Simulation summary

PET-MAD-S 1.6 (machine-learned potential) gives TiWN in #129 a ΔEf of -0.38 eV atom⁻¹.

rSCAN predicts that perovskite cesium cadmium fluoride (biaxially strained by +2% in the (001) plane, cell otherwise fixed) (remark: doubtful) has a hole effective mass mh* harmonically averaged over directions of 0.996 m_0.

In the lab, unstrained CaS (Fm-3m) shows a smallest direct gap of 5.3 eV. HSE06 hybrid DFT gives rock-salt CaS in Fm-3m (+1.6% biaxial strain in the (111) plane, other dimensions held) a theoretical lowest direct band-gap energy E_dir of 4.306 eV.

In experiments on LiGaSe2 (I-42d), the band gap is 3.4 eV (powder, optical band gap). DFT (PBEsol) predicts that LiGaSe2 in I-42d has a theoretical E_gap of 2.12 eV.

DFT (PBEsol) gives ordered Sn0.5Ge0.25Si0.25 in #115 (ε_[001] = +3%, uniaxial) an elastic stiffness c44 of 38.58 GPa, a strain energy per atom of 5.044 meV atom⁻¹, a Poisson's ratio νH in the Hill approximation of 0.251, a longitudinal wave velocity of the polycrystalline aggregate of 4.372 km s⁻¹, a transverse wave speed cT in a polycrystalline solid of 2.519 km s⁻¹ and a ΘD (elastic) of 274.2 K.

DFT (PBEsol) gives wulfenite (lead(II) molybdate) (cell parameters taken from BaMoO4) an average nearest-neighbor distance ⟨dNN⟩ of 1.943 Å and an average Pb-site bond length (8 nearest neighbors) of 2.726 Å.

r2SCAN meta-GGA gives WIr2Ag in P4/mmm a direction-averaged ρλ of 6.536 10⁻¹⁶ Ω m², a (ρλ)_ab of 5.640 10⁻¹⁶ Ω m², a ρ0λ along c of 9.577 10⁻¹⁶ Ω m², a Poisson's ratio νH in the Hill approximation of 0.312, a longitudinal wave velocity of the polycrystalline aggregate of 4.466 km s⁻¹ and a transverse wave speed cT in a polycrystalline solid of 2.335 km s⁻¹.

DFT (PBEsol) predicts that B3 beryllium selenide has a volume per atom of 16.9 A^3/atom.

Experimentally, SiC (P63mc) has a formation enthalpy of -63.5 kJ/mol (6H). DFT (PBEsol) predicts that 6H-silicon carbide in #186 (P63mc starting geometry (form 2)) has a ΔEf of -0.27 eV atom⁻¹.

DFT (PBEsol) gives tetragonal titanium dihydride (remark: without LO-TO splitting) a highest phonon wavenumber at q = 0 (without LO–TO splitting) of 1374 1/cm.

GLLB-SC gives CdPbS2 in P-4m2 a conduction-band effective mass of 0.39 m_0.

r2SCAN meta-GGA gives Mg3TiB8 in #191 an electronic density of states near the Fermi level (within about 0.4 eV) of 0.259 states/eV per atom.

DFT-LDA predicts that ordered Ga0.5Al0.5P in #115 (+3.6% (110) biaxial strain) has a hole effective mass mh* harmonically averaged over directions of 0.248 m_0, a strain energy per atom of 20.38 meV atom⁻¹ and a mean in-plane stress σ∥ (positive = tensile) of 4.435 GPa.

PET-OMAD-S (machine-learned potential) predicts that half-Heusler LiInGe (remark: without LO-TO splitting) has a highest phonon wavenumber at q = 0 (without LO–TO splitting) of 258 1/cm.

r2SCAN meta-GGA predicts that ScRh3B in Pm-3m has an electronic density of states near the Fermi level (within about 0.2 eV) of 0.620 states/eV per atom.

In the lab, Ag (P63/mmc) shows a volume of 17.81 Å³/atom (diffraction). r2SCAN meta-GGA gives hcp elemental silver in #194 a volume per atom of 17.4 A^3/atom.

PET-OMat-S (machine-learned potential) gives W2Al3 in #139 (remark: without LO-TO splitting) a highest phonon wavenumber at q = 0 (without LO–TO splitting) of 356 1/cm.

DFT-LDA predicts that Ti2GaC MAX phase has an electronic density of states near the Fermi level (within about 0.2 eV) of 0.334 states/eV per atom.

DFT-LDA predicts that LiBaBi in #194 has a ΔEf of -0.91 eV atom⁻¹.

Experimentally, MgTe (P63mc) has a density of 3.86 g/cm³ (wurtzite, calculated (X-ray) density) and a = 4.52, c = 7.33 Å (wurtzite). DFT (PBEsol) predicts that wurtzite magnesium telluride has a calculated density of 3.775 g/cc, an average nearest-neighbor distance ⟨dNN⟩ of 2.788 Å, a lattice parameter along the a axis of 4.562 Å, a lattice parameter c of 7.414 Å and an average Mg-site bond length (4 nearest neighbors) of 2.789 Å.

As measured, unstrained ZnO (zinc blende, F-43m) has a band gap of 3.27 eV. DFT (PBE) predicts that zinc blende ZnO (uniaxial strain ∥ [110]: +2.4%, transverse dimensions constant) has a theoretical E_gap of 0.56 eV.

PBE+D3 gives cubic boron arsenide in #216 (+2.4% (001) biaxial strain) a conduction-band effective mass of 0.31 m_0.

optB88-vdW gives Cu3Au-type ScPt3 a theoretical E_gap of 0.00 eV.

PET-OMAD-S (machine-learned potential) gives Cu3Au-type Pt3Sn (remark: without LO-TO splitting) a highest phonon wavenumber at q = 0 (without LO–TO splitting) of 171 1/cm.

When LiCl (Fm-3m) at ambient pressure is measured, the bulk modulus is 31.9 GPa (isothermal, static compression). DFT (PBE) predicts that B1 lithium chloride (under 5 GPa) has a B0 of 52 GPa.

PET-OMAD-S (machine-learned potential) gives Ta6SnSb in #200 a Voigt–Reuss–Hill shear modulus of 77.85 GPa, an E_VRH of 204.6 GPa, a Γ-point frequency of the computational cell's topmost phonon branch of 213.9 1/cm, a Poisson's ratio νH in the Hill approximation of 0.314, a longitudinal wave velocity of the polycrystalline aggregate of 4.340 km s⁻¹ and a transverse wave speed cT in a polycrystalline solid of 2.259 km s⁻¹.

r2SCAN meta-GGA gives B19 MoPt an electronic density of states near the Fermi level (within about 0.2 eV) of 0.631 states/eV per atom, a ⟨vF⟩ of 4.130 10⁵ m/s, an unscreened plasma energy averaged over polarisation directions of 5.271 eV and a direction-averaged ρλ of 9.749 10⁻¹⁶ Ω m².

PET-MAD-S 1.6 (machine-learned potential) predicts that Ga2AlNAs2 in #119 has an elastic stiffness c44 of 62.98 GPa, a Poisson's ratio νH in the Hill approximation of 0.261, a theoretical Vickers hardness (Hv, empirical model) of 7.825 GPa, a longitudinal wave velocity of the polycrystalline aggregate of 5.690 km s⁻¹, a transverse wave speed cT in a polycrystalline solid of 3.234 km s⁻¹ and a ΘD (elastic) of 405.1 K.

DFT (PBEsol) gives Ti2WAl5 in P4/mmm an electronic density of states near the Fermi level (within about 0.2 eV) of 0.527 states/eV per atom, a Voigt–Reuss–Hill shear modulus of 70.14 GPa, an E_VRH of 178.6 GPa, an elastic stiffness c11 of 183.9 GPa, an elastic stiffness c12 of 138.8 GPa and an elastic stiffness c13 of 82.64 GPa.

Experimentally, NaCl (Fm-3m) has a volume of 22.43 Å³/atom (298 K, diffraction). PET-OMat-S (machine-learned potential) predicts that rock-salt NaCl in Fm-3m has a volume per atom of 23.1 A^3/atom.

optB88-vdW gives BN in P-6m2 (-4.5% biaxial strain in the (0001) plane, other dimensions held) a strain energy per atom of 137.6 meV atom⁻¹ and a mean in-plane stress σ∥ (positive = tensile) of -60.60 GPa.

Experimentally, AlP (F-43m) has a thermal conductivity of 90 W/(m K) (zincblende, 298 K). DFT (PBEsol) predicts that zinc-blende AlP in F-43m has a directionally averaged lattice thermal conductivity κL at 300 K of 86.55 W/mK and an isotopically pure lattice thermal conductivity κ_pure at 300 K, averaged over x, y and z of 86.55 W/mK.